At the optB88-vdW level, Fe5Mn4Pt (P4/mmm) shows a density of states N(E) averaged over approximately EF ± 0.2 eV of 1.244 states/eV per atom, a spin polarization near EF of 23.04 % and a maximum site-projected spin moment of 2.099 μ_B.
According to DFT (PBEsol), an atomically thin sheet of MoSSe (+1% uniaxial strain in its plane, at right angles to a shortest lattice vector) has a strain-induced change in total energy of 1.001 meV atom⁻¹ and a σ2D (uniaxial, tensile positive) of 1.196 N/m.
According to HSE06@PBE, hafnium dioxide (P4_2/nmc) (+1.5% uniaxial strain along [001]) has a calculated E_gap of 6.51 eV. In experiments on unstrained HfO2 (amorphous), the band gap is 5.7 eV (electron energy loss spectroscopy).
At the SevenNet-l3i5+D3(BJ) (machine-learned potential) level, In6TeSSe4 (Cm) (-3.6% biaxial strain in the (001) plane) shows an atomic volume of 27.2 Å³ per atom.
At the GFN1-xTB (tight binding) level, Ga5PAs4 (R3m) shows a lowest optical phonon frequency at Γ (imaginary shown as negative) of 37.82 cm-1.
According to PBE+D3(BJ), InAlAsSb (Pmm2) has a calculated E_gap of 0.19 eV.
At the HSE03 level, an atomically thin sheet of TiPtS3Se (on the lattice of SnPtS3Se) (remark: doubtful) shows an electron affinity of 5.30 eV.
At the PET-OMAD-S (machine-learned potential) level, zinc-blende cadmium(II) telluride (+1% biaxial strain in the (110) plane, other dimensions held) shows a lowest optical phonon frequency at Γ (imaginary shown as negative) of 137.9 cm-1.
According to PET-OMat-S (machine-learned potential), Cu3Au-type PdAu3 has a longitudinal wave velocity of the polycrystalline aggregate of 3.214 km/s, an aggregate shear-wave velocity VS of 1.167 km/s and a Debye temperature ΘD from the average sound velocity of 152.9 K.
At the MACE-MPA-0 (machine-learned potential) level, Mn2SnMoO7 (Cm) (remark: doubtful: it relaxed to a cell whose proportions differ from the given one's by over 8%) shows a G_VRH of 28.63 GPa, an E_VRH of 77.19 GPa, a Hill-averaged Poisson ratio of 0.348, a longitudinal wave velocity of the polycrystalline aggregate of 5.274 km/s, an aggregate shear-wave velocity VS of 2.546 km/s and a Debye temperature ΘD from the average sound velocity of 346.1 K.
At the rSCAN level, Hg2SeS (P-4m2) shows an atomic volume of 27.9 Å³ per atom.
According to BLYP, MnZn (Pm-3m) has an atomic volume of 14.2 Å³ per atom. Measurements on it find a volume of 14.47 Å³/atom (diffraction).
According to DFT (PBE), PbZrO3 (Pnma) has an energy difference ΔE with respect to the Pm-3m phase of -40.36 meV atom⁻¹.
According to DFT-LDA, SnReS3Se (P3m1) (at 1.5 GPa) has a net magnetic moment μ of 0.14 Bohr magnetons per atom.
At the MACE-MPA-0 (machine-learned potential) level, Sb2AlNP2 (P3m1) (remark: doubtful: it relaxed to a cell whose proportions differ from the given one's by over 8%) shows a G_VRH of 18.49 GPa, an E_VRH of 49.81 GPa, a C11 of 104.8 GPa, a C12 of 60.77 GPa, a C13 of 18.83 GPa and a C33 of 92.66 GPa.
At the PET-MAD-S 1.6 (machine-learned potential) level, PbFCl-type BaFI (-2.25% uniaxial strain along [110], other dimensions held) shows a strain-induced change in total energy of 2.985 meV atom⁻¹ and a uniaxial normal stress (compression negative) of -1.497 GPa.
According to DFT-LDA, a sheet of ZrSSe (remark: doubtful) has an IP of 5.87 eV.
At the DFT (PBEsol) level, a sheet of InGaTe2 (remark: doubtful) shows an IP of 5.37 eV.
According to DFT-LDA, Ba3ZnP2S (P4/mmm) has an atomic volume of 31.2 Å³ per atom.
According to DFT (PBEsol), Hf3Ti2N5 (R-3m) has an atomic volume of 10.6 Å³ per atom.
At the r2SCAN meta-GGA level, IrPtNi2Si4 (Pm) (+0.5% uniaxial strain along [001]) shows a cell parameter a of 5.285 Å, a b-axis lattice constant of 3.472 Å, a lattice constant c of 5.863 Å, a mass per unit volume of 9.523 g/cm^3, an average nearest-neighbor distance of 2.351 Å and a shortest Ir–neighbor distance in the first coordination shell of 2.324 Å.
At the MACE-MPA-0 (machine-learned potential) level, LuAuGe (P6_3mc) (-0.5% uniaxial strain along [0001]) shows a strain-induced change in total energy of 0.119 meV atom⁻¹ and a uniaxial normal stress (compression negative) of -0.369 GPa.
According to DFT (PBEsol), Ti2MoNi (P4/mmm) has a calculated E_gap of 0.00 eV.
At the r2SCAN meta-GGA level, an atomically thin sheet of chromium trichloride (on the lattice of CrBr3) shows a lowest optical phonon frequency at Γ (imaginary shown as negative) of 98.97 cm-1.